Calculations on neutral interstitial carbon in MoZn<sub>7</sub> (space group Fm-3m) (32-atom host supercell) with GGA-PBEsol yield a maximum host-atom displacement Δr<sub>max</sub> of 0.192 angstrom. With revPBE, we obtain for CdAuP<sub>3</sub> (space group C2/m) an electronic density of states near the Fermi level (within about 0.4 eV) of 0.239 states/eV per atom. Calculations on MnNbSi<sub>2</sub>(001) surface (space group P2<sub>1</sub>) (9.5 Å thick layer) with GGA-PBEsol yield a surface formation energy of 2.29 J/m^2. Calculations on YSc<sub>2</sub>InN<sub>4</sub>(100) surface (space group I-4m2) (4.6 Å thick layer) with GGA-PBEsol yield a conduction band minimum below the vacuum level of 2.65 eV. With GGA-PBEsol, we obtain for BaGe<sub>5</sub>(110) surface (space group Imma) (8.4 Å thick layer) a surface formation energy of 0.69 J/m^2. With DFT-LDA, we obtain for magnesium silicon nitride(11-20) surface (space group P3m1) (10.8 Å thick layer) (remark: doubtful: it includes the strain energy of another functional's geometry) a surface formation energy of 1.09 J/m^2. Calculations on VNbO<sub>4</sub>(100) surface (space group Imm2) (8.0 Å thick layer) with GGA-PBE yield a WF of 4.33 eV. Experimentally, GeO2 (P42/mnm) has a volume of 9.26 Å³/atom (diffraction). Calculations on argutite (germanium dioxide) with MACE-MPA-0+D3(BJ) (machine-learned potential) yield a volume of 9.6 Å³/atom.